According to r²SCAN, SrCa2SbN (P4/mmm) has a rigidity modulus of 48.6 GPa and an E-modulus of 114 GPa.
According to r2SCAN+D4, NbBr3Cl (Cc) (spin-paired calculation) has a mean atomic volume of 28.0 Å^3/atom.
At the HSE level, Na2SiN2 (I-42d) shows a mean atomic volume of 11.3 Å^3/atom.
According to r2SCAN+U, Ni7Ti2O11 (C2/m) has a ΔEf of -1.78 eV per atom.
Experimentally, BeAl2O4 (Pnma) has a band gap of 9.0 eV (single crystal, 300 K, estimate from VUV reflection and luminescence excitation spectra). Experimentally, BeAl2O4 (chrysoberyl, Pnma) has a density of 3.73 g/cm³. According to HSE, beryllium aluminate (Fd-3m) has a calculated minimum vertical gap between the valence and conduction bands of 8.70 eV, a volumetric mass density of 3.72 g/cm³ and an E_hull (compound itself excluded from the hull) of 55 meV/atom.
At the r²SCAN level, LaNiGe (Pnma) shows a volumetric mass density of 7.67 g/cm³, an E_hull (compound itself excluded from the hull) of 60 meV/atom, an E_coh of 4.86 eV per atom and a density of states at the Fermi level of 0.67 per eV per atom.
At the r2SCAN+rVV10 level, ReBr2Cl2 (Fdd2) shows a maximum altermagnetic spin splitting of 0.32 eV, a mean altermagnetic spin-splitting energy ⟨ΔE⟩ of 0.055 eV and an energy of the lowest non-altermagnetic order relative to the lowest altermagnetic order of 3.9 meV per magnetic atom.
According to HSE, NaAs (P21/c) has a calculated Eg of 1.19 eV.
According to r²SCAN, Cs2Cu2PdO4 (P21/m) has a volumetric mass density of 5.50 g/cm³, an E_hull (compound itself excluded from the hull) of 41 meV/atom and an E_coh of 3.71 eV per atom.
At the r2SCAN+U level, LaCoAlCmO6 (Pm) shows a mean atomic volume of 10.8 Å^3/atom.
According to r²SCAN, AgIrF6 (P42/mcm) has a magnetization M of 0.00 μB/atom.
According to HSE, Ba2ZnN2 (I4/mmm) has a calculated Eg of 1.24 eV.